{"compound": "CoMn3Y2Ge4", "space_group": "P-4m2, #115", "method": "DFT (r2SCAN)", "density [g/cm³]": 6.530, "mean distance to the nearest neighbour [Å]": 2.603, "lattice constant a [Å]": 4.036, "lattice constant c [Å]": 10.80, "mean distance from the Ge site to its 5 nearest neighbours [Å]": 2.490}
{"compound": "Ni2Pt2Pd3Fe3", "space_group": "Pm, #6", "method": "DFT (PBEsol)", "mean distance from the Pd site to its first shell of neighbours [Å]": 2.709}
{"compound": "tetragonal CdCu2GeSe4", "system": "-1.2% [110] uniaxial strain", "method": "SOGGA", "volume [Å³ per atom]": 22.3}
{"compound": "BaCaPH", "space_group": "P63mc", "method": "DFT (PBEsol)", "volume [Å³ per atom]": 25.6}
{"compound": "CaZn2O3", "space_group": "P3m1", "method": "HSE06@PBE", "theoretical band gap [eV]": 2.91}
{"compound": "Sn3Hf2S10", "space_group": "C2/m, #12", "method": "r2SCAN+D3(BJ)", "formation energy [eV per atom]": -1.06}
{"compound": "PtCu3Ag3", "space_group": "Cmcm, #63", "system": "+1% (100) biaxial strain", "method": "DFT (PBEsol)", "volume [Å³ per atom]": 14.3}
{"compound": "CuF3", "space_group": "C2/m, #12", "system": "shear strain of +4.5% between the [010] and [001] directions", "method": "r2SCAN+D3(BJ)", "onset of strong absorption (10 per μm) [eV]": 2.156, "reflectance at 589 nm [%]": 20.60, "refractive index at 589 nm": 2.590, "extinction coefficient at 589 nm": 0.400, "refractive index at 193 nm": 0.580, "extinction coefficient at 193 nm": 0.199}
{"compound": "SnLiCl3", "space_group": "Pm, #6", "method": "hybrid DFT (HSE06)", "density [g/cm³]": 2.634, "mean distance to the nearest neighbour [Å]": 2.416, "lattice constant a [Å]": 5.742, "lattice constant b [Å]": 4.229, "lattice constant c [Å]": 6.171, "β of the conventional cell [°]": 102.6}
{"compound": "In2Se", "space_group": "P-3m1, #164", "method": "optPBE-vdW", "remark": "doubtful", "mean Fermi velocity [10⁵ m/s]": 5.824}
{"compound": "VReSe2Te2", "space_group": "P-6m2", "method": "r2SCAN+rVV10", "density of states within about 0.2 eV of the Fermi level [states/eV per atom]": 0.408, "spin polarisation near the Fermi level [%]": 15.36, "largest spin moment on one atom [μB]": 1.055}
{"compound": "MoNb3C4", "space_group": "I4/mmm, #139", "system": "using the Zr3MoC4 cell parameters", "method": "DFT (r2SCAN)", "density of states within about 0.2 eV of the Fermi level [states/eV per atom]": 0.490, "shear modulus (Hill average) [GPa]": 147.0, "Young's modulus (Hill average) [GPa]": 353.3, "elastic constant C11 [GPa]": 391.0, "elastic constant C12 [GPa]": 108.8, "elastic constant C13 [GPa]": 95.50}
{"compound": "K2NiF4-type SnSr2O4", "space_group": "I4/mmm, #139", "system": "under an applied pressure of 3 GPa", "method": "B3LYP", "theoretical band gap [eV]": 5.09, "lab value": "SnSr2O4 (Cmce) at ambient pressure: optical gap 4.6 eV (roughly, at an unstated temperature, by optical absorption)"}
{"compound": "ScBaTe2F", "space_group": "P4/mmm, #123", "method": "DFT (r2SCAN)", "formation energy [eV per atom]": -2.42}
{"compound": "OsHBr2Cl4", "space_group": "C2/m, #12", "system": "-3% (100) biaxial strain", "method": "CHGNet 0.3.0+D3(BJ) (machine-learned potential)", "volume [Å³ per atom]": 23.4}
{"compound": "PtNb", "space_group": "Pm-3m, #221", "method": "DFT (PBEsol)", "volume [Å³ per atom]": 16.5}
{"compound": "Ti3Ni4", "space_group": "R-3", "system": "at 12 GPa", "method": "DFT (r2SCAN)", "lattice constant a [Å]": 10.94, "lattice constant c [Å]": 4.920, "density [g/cm³]": 7.397, "mean distance to the nearest neighbour [Å]": 2.398, "shortest distance from Ni to its first shell of neighbours [Å]": 2.389, "longest distance from Ni to its first shell of neighbours [Å]": 3.014, "lab value": "Ti3Ni4 (R-3) at ambient pressure: a = 11.24, c = 5.077 Å (diffraction)"}
{"compound": "CdK2Rb2P2", "space_group": "R-3m, #166", "method": "DFT (r2SCAN)", "bulk modulus [GPa]": 16}
{"compound": "InAgTeSe", "space_group": "P2/m", "system": "on the lattice of YAgTeSe", "method": "hybrid DFT (HSE06)", "theoretical band gap [eV]": 0.00}
{"compound": "WBa3O6", "space_group": "Fm-3m, #225", "method": "mBJ", "mean electron effective mass [electron masses]": 0.87}
{"compound": "Fe4ULiSb4", "space_group": "Cmmm, #65", "method": "hybrid DFT (HSE06)", "density of states within about 0.2 eV of the Fermi level [states/eV per atom]": 0.264, "spin polarisation near the Fermi level [%]": -20.98, "largest spin moment on one atom [μB]": 2.944}
{"compound": "MoW2Ge6", "space_group": "C222, #21", "method": "DFT (r2SCAN)", "volume [Å³ per atom]": 15.1}
{"compound": "Pt4SiGe3", "space_group": "Pmm2, #25", "method": "OFR2", "density of states within about 0.2 eV of the Fermi level [states/eV per atom]": 0.836}
{"compound": "Ti3ZrSe6Te2", "space_group": "P3m1, #156", "method": "r2SCAN+rVV10", "density [g/cm³]": 5.463, "mean distance to the nearest neighbour [Å]": 2.623, "lattice constant a [Å]": 3.673, "lattice constant c [Å]": 25.08, "mean distance from the Ti site to its 6 nearest neighbours [Å]": 2.636}